First-principles data

compound	symmetry	system	method	remark	result	lab value
Au4CuAg4	I-42m	on the lattice of Au4CuIn4	HSEsol	-	calculated VBM–CBM gap 0.0 eV	-
Pt3In	No. 139	+2.4% uniaxial strain along [110]	SevenNet-0 (machine-learned potential)	-	average volume per atom 17 A^3/atom	unstrained Pt3In (Pm-3m): volume 15.86 Å³/atom (diffraction)
FePbSi	No. 46	-	r2SCAN	not the ground state; doubtful: it includes the strain energy of another functional's geometry	E_form 0.4 eV per atom	-
Y3TaO7	No. 63	+4.5% shear strain between [001] and [100]	HSE12s	-	calculated VBM–CBM gap 5.3 eV	-
TePCl	No. 156	-	PBEsol+D3	-	average volume per atom 24 A^3/atom	-
Ti2Te3	No. 148	+1.5% biaxial strain in the (10-10) plane	PBEsol	-	average volume per atom 24 A^3/atom	-
NiCr2SnO6	No. 146	-	rigid-ion Morse (force field)	-	lowest ω_opt(Γ) (< 0 if imaginary) 184.9 cm^-1	-
Pb4Sb6S13	No. 1	-	r2SCAN+rVV10	-	average volume per atom 25 A^3/atom	volume 25.01 Å³/atom (diffraction)
TiMnCo6	No. 123	-	LDA+SOC	doubtful	magnetic moment per atom 0.3 Bohr magnetons per atom	-
Pb3SnSe3Te	No. 38	-3% biaxial strain in the (001) plane	LDA	-	average volume per atom 27 A^3/atom	-
InTlF6	R-3	-	SevenNet-0 (machine-learned potential)	-	E_form -2.1 eV per atom	-
VCoNiSi3	No. 160	-	LDA	doubtful: the gap is so narrow that the bands may be crossed or inverted	calculated VBM–CBM gap 0.0 eV	-
TiMoIrO9	P4mm	-	r2SCAN	-	density of states within about 0.4 eV of the Fermi energy 0.280 states/eV per atom; max. atomic spin moment m_s 0.567 Bohr magnetons	-
WCo4Al	No. 216	-	MACE-MPA-0 (machine-learned potential)	-	bulk modulus B 215 GPa	-
ordered CuIn0.5Al0.5SSe	No. 1	-	HSE06	-	effective mass of electrons 0.18 m0	-
InAlWO6	P-31c	-2.4% biaxial strain in the (11-20) plane	PBEsol	-	effective mass of electrons 1.02 m0	-
GeFBr	No. 12	-	rev-vdW-DF2	-	calculated VBM–CBM gap 2.6 eV	-
InGaWO6	P-31c	-0.5% uniaxial strain along [0001]	PBEsol	-	energy relative to the unstrained structure 0.175 meV per atom; axial stress under uniaxial loading (tensile positive) -0.734 GPa	-
Tl2CdPbS4	P42/mcm	-	HSE06	doubtful: it includes the strain energy of another functional's geometry	E_form -0.2 eV per atom	-
double perovskite Sr2AlTaO6	-	+2% uniaxial strain along [110], other dimensions held	r2SCAN	-	mean NN distance 2.099 Å; min. Sr–1NN distance 2.756 Å; longest Sr–X distance (X = first-shell neighbor) 2.811 Å	-
MnFe2Co2	Fmm2	+3.38% shear strain between [010] and [001]	PBEsol	-	calculated VBM–CBM gap 0.0 eV	-
Rh5CuAl6	No. 65	-	PBEsol	without LO-TO splitting	highest phonon wavenumber at q = 0 (without LO–TO splitting) 393 cm^-1	-
ZnTe	No. 160	-	LDA	-	average volume per atom 27 A^3/atom	ZnTe (F-43m): volume 28.08 Å³/atom (diffraction)
ordered Cs0.5K0.5TlSe2	No. 97	I422 order with 100% unlike pairs	r2SCAN	-	average volume per atom 33 A^3/atom	-